Simulation summary

Ba2FeNi3P8 (P-4m2, #115) / SevenNet-l3i5 (machine-learned potential) / Hill-averaged shear modulus G_H: 36.75 GPa / E_VRH: 97.41 GPa / elastic constant C11: 151.8 GPa / elastic constant C12: 69.61 GPa / elastic constant C13: 62.77 GPa / elastic constant C33: 143.6 GPa
BeHgGe2P4 (C2, #5) / DFT (PBEsol) / volume: 20 Å³/atom
C3H12GaN (R3m, #160), at a pressure of 4 GPa / PET-MAD-S 1.6+D3(BJ) (machine-learned potential) / volume: 8 Å³/atom [measured: C3H12GaN (R3m) at ambient pressure: volume 9.78 Å³/atom (150 K, diffraction)]
Pb4Ga4GeS12 (P-421c, #114), +2.4% isotropic strain within the (001) plane / PET-OMAD-S (machine-learned potential) / lowest zone-centre optic mode frequency (negative when imaginary): 24.63 cm-1